Computed values

| Compound | Symmetry | System | Functional | Remark | Highest optical phonon frequency at Γ [cm-1] | measured |
|---|---|---|---|---|---|---|
| otavite (CdCO3) | R-3c | -3.6% biaxial strain in the (10-10) plane | DFT-r2SCAN | without LO-TO splitting | 1424 | unstrained CdCO3 (R-3c): highest zone-centre phonon 1393 cm⁻¹ (powder, Raman at ambient conditions) |
| Al5 Ni1 | Amm2, #38 | - | MACE-MPA-0 (machine-learned potential) | without LO-TO splitting | 324 | - |
| B2 CoFe | Pm-3m, #221 | at 3 GPa | SevenNet-0 (machine-learned potential) | without LO-TO splitting | 252 | - |
| F1 In1 Mn1 O5 Sr2 | Pmmm, #47 | - | MACE-MPA-0 (machine-learned potential) | not the ground state; without LO-TO splitting | 757 | - |
| epsilon-InSe | P-6m2, #187 | - | PBE+D3(BJ) | without LO-TO splitting | 223 | highest zone-centre phonon 226 cm⁻¹ (Raman scattering) |
| BaCdAsF | P4/nmm | +3% uniaxial strain along [001], other dimensions held | DFT-PBEsol | without LO-TO splitting | 244 | - |
| SnSi3 | R-3m | - | PET-OMAD-S (machine-learned potential) | without LO-TO splitting | 505 | - |
| C1 Cr1 Mo1 Si1 | R3m, #160 | - | DFT-PBEsol | without LO-TO splitting | 677 | - |
| KCdBi | P4/nmm | on the lattice of KMgBi | DFT (LDA) | without LO-TO splitting | 139 | - |
| B3 Fe2 Ni1 | Cmcm, #63 | - | MACE-MPA-0 (machine-learned potential) | without LO-TO splitting | 697 | - |
| wurtzite SiGe | P63mc | +2.4% uniaxial strain along [11-20] | revPBE | without LO-TO splitting | 392 | Si0.5Ge0.5 (diamond-type random alloy, Fd-3m): highest zone-centre phonon 490 cm⁻¹ (film, 300 K, Raman scattering) |
| K3Sb | Fm-3m | at 2 GPa | PBE+D3 | without LO-TO splitting | 130 | - |
| TaCuAl2 | I4/mmm | on the lattice of TaTiAl2 | DFT-PBE | without LO-TO splitting | 271 | - |
| ZrTiN2 | P4/mmm | at 3 GPa | DFT-PBE | without LO-TO splitting | 561 | - |
| ordered Mg0.2Cd0.8O | R3m, #160 | - | MACE-MPA-0 (machine-learned potential) | without LO-TO splitting | 535 | - |
| Al3 Ga3 P5 Sb1 | P3m1, #156 | - | GFN1-xTB (tight binding) | without LO-TO splitting | 458 | - |
| AlLuTa2O8 | P2 | - | MACE-MPA-0 (machine-learned potential) | without LO-TO splitting | 799 | - |
| C1 Si1 | P3m1, #156 | - | PET-OMAD-S (machine-learned potential) | without LO-TO splitting | 956 | C1 Si1 (3C (zinc blende), F-43m): highest zone-centre phonon 797.5 cm⁻¹ (292 K, FTIR reflectance) |
| CaF2-type CoSi2 | - | +0.8% biaxial strain in the (001) plane | DFT-PBEsol | without LO-TO splitting | 349 | - |
| B1 Ni1 | Cmcm, #63 | -0.75% uniaxial strain along [001] | PET-MAD-S 1.6 (machine-learned potential) | without LO-TO splitting | 743 | - |
| ordered Zn2Sn0.5Si0.5O4 | I-4, #82 | - | MACE-MPA-0 (machine-learned potential) | without LO-TO splitting | 809 | - |
| InAlN2 | P3m1 | on the lattice of GaAlN2 | DFT-PBEsol | without LO-TO splitting | 885 | - |
| Ni1 Pt1 Ru2 | Cmmm, #65 | - | PET-OMat-S (machine-learned potential) | without LO-TO splitting | 231 | - |
| Te2 Ti1 | Fd-3m, #227 | - | DFT-PBEsol | without LO-TO splitting | 255 | - |
| Bi1 O6 Pb2 Ta1 | Fm-3m, #225 | - | SevenNet-l3i5 (machine-learned potential) | without LO-TO splitting | 785 | - |
| Li1 Ni1 Si2 | Cmcm, #63 | - | MACE-MPA-0 (machine-learned potential) | doubtful: it relaxed to a cell whose proportions differ from the given one's by over 8%; without LO-TO splitting | 402 | - |
| Al3 As2 P1 | Imm2, #44 | - | GFN1-xTB (tight binding) | without LO-TO splitting | 404 | - |
| Br1 I5 Pb3 | P3m1, #156 | - | DFT (LDA) | without LO-TO splitting | 134 | - |
| Au1 Li2 Sb1 | F-43m, #216 | - | PET-MAD-S 1.6 (machine-learned potential) | without LO-TO splitting | 303 | - |
| Al4HfZrC5 | R3m | - | PET-OMat-S (machine-learned potential) | without LO-TO splitting | 777 | - |
| ordered In0.5Ga0.5P0.5As0.5 | P3m1, #156 | +2.4% biaxial strain in the (0001) plane | GFN1-xTB (tight binding) | without LO-TO splitting | 314 | - |
| Ga4PAs2Sb | Cm | - | PET-OMat-S (machine-learned potential) | without LO-TO splitting | 330 | - |